Simulation summary

PNH3Cl3 (space group Cm) by r2SCAN+D4 → mean atomic volume 18.1 Å^3/atom
PbTi2F10 (space group P-1) by DFT-r2SCAN → mean atomic volume 13.6 Å^3/atom
BaAcMnFeO6 (space group F-43m) by DFT-r2SCAN → mean atomic volume 12.2 Å^3/atom
La3PtAu2As3 (space group P-6m2) by DFT-r2SCAN → mean atomic volume 23.5 Å^3/atom
CoB2O4 (space group C2/c) by DFT-r2SCAN → mean atomic volume 7.8 Å^3/atom
LuBi(PO4)2 (space group I-4m2) by r2SCAN+rVV10 → mean atomic volume 12.2 Å^3/atom
AgBiTe2 (space group R-3m) by rev-vdW-DF2 → mean atomic volume 29.3 Å^3/atom; vs experiment: AgBiTe2 (P-3m1): volume = 29.89 Å³/atom (diffraction)
C4Cl4 (space group P-1) by r2SCAN+rVV10 → mean atomic volume 20.0 Å^3/atom
NaTiCl5 (space group P1) by DFT-r2SCAN → mean atomic volume 30.7 Å^3/atom
cubic antiperovskite Mn3InN by DFT-r2SCAN → mean atomic volume 13.7 Å^3/atom
LaGdSb (space group I4/mmm) by DFT-r2SCAN → mean atomic volume 31.9 Å^3/atom
Ba2CuSbTe (space group P63/mmc) by DFT-r2SCAN → mean atomic volume 34.7 Å^3/atom